Calculated properties

C6F8O4 (P-1, No. 2), at 6 GPa by HSE06+D3(BJ) -> theoretical E_g (direct) 4.642 eV
C4H8N2O3 (P21, No. 4), at 3 GPa by DSH -> theoretical E_g (direct) 8.566 eV
CN2OSe2 (P212121, No. 19), at 1 GPa by HSE06+D3(BJ) -> theoretical E_g (direct) 2.276 eV
ZnPbS2O8 (P-3, No. 147), with the lattice vectors of BaZnS2O8 by RS-DDH -> theoretical E_g (direct) 7.399 eV
chalcopyrite ZnGeAs2 (I-42d), at 2 GPa by r2SCAN meta-GGA -> theoretical E_g (direct) 0.757 eV; vs experimental value: ZnGeAs2 (I-42d) at ambient pressure: band gap = 1.15 eV
Cd2Ag3AsO6 (C2/m, No. 12), shear strain of +3.6% between the [010] and [100] directions by HSE06 hybrid DFT -> theoretical E_g (direct) 1.427 eV, strain-induced change in total energy 2.474 meV/atom, τ 1.558 GPa
C10H6Te2 (P-1, No. 2), at 0.5 GPa by HSE12 -> theoretical E_g (direct) 3.045 eV
cubic GaN, +1.6% strain along [110], no Poisson relaxation by CAM-B3LYP -> theoretical E_g (direct) 5.910 eV, strain-induced change in total energy 3.455 meV/atom, σ (uniaxial, tension positive) 6.236 GPa; vs experimental value: unstrained GaN (cubic, F-43m): band gap = 3.3 eV
sodium silver tantalum nitride (NaAgTa2N4) (P1, No. 1), at 4 GPa by HSE06 hybrid DFT -> theoretical E_g (direct) 2.871 eV
potassium sodium strontium chloride (KNaSr2Cl6) (R3, No. 146), under biaxial strain of -2.4% in the (10-10) plane, other dimensions fixed by LC-ωPBE -> theoretical E_g (direct) 12.13 eV
tetragonal BaTiO3 (P4mm), +3.6% shear strain between [100] and [001] by GGA-PBEsol -> theoretical E_g (direct) 2.249 eV; vs experimental value: unstrained BaTiO3 (tetragonal, P4mm): smallest direct gap = 3.13 eV (single crystal, 298 K, from k^2 extrapolation, optical absorption edge)
Pb2Sn2SSe3 (P3m1, No. 156), at 3 GPa by HSE06 hybrid DFT -> theoretical E_g (direct) 0.925 eV